First-principles data

crystal, symmetry, system, method, calculated energy band gap [eV], expt.
BaGe2PtSn, I4mm, -, HSE06, 0.00, -
AsTi, P-6m2, -, HISS, 0.00, "AsTi (P63/mmc): band gap 0 eV (metallic, no gap)"
Zr2GeSnO8, I-4, -, N12, 3.77, -
CoGeSn, F-43m, -, HSE06, 0.00, -
In2Ga2AsP2Sb, P2, at 1 GPa, HSE06, 0.66, -
Ir4GeSi, P4mm, -, HSE06, 0.00, -
Pt5Au, P4/mmm, at 15 GPa, TM, 0.00, -
orthorhombic Sb2Se3, Pnma, "-3% biaxial strain in the (010) plane, other dimensions held", HSE06+D3, 1.28, "unstrained Sb2Se3 (orthorhombic, Pnma): band gap 1.2 eV (0 K, approximate)"
CsHgBrICl, P21/m, -, DSH, 4.75, -
AuInLiSc, F-43m, -, r2SCANh, 0.61, -
Mg5O6Zn, R32, (0001) plane strained biaxially by -1%, LDA, 2.85, -
Cu2InMg3, P4/mmm, (001) plane strained biaxially by -1.5%, HSE06, 0.00, -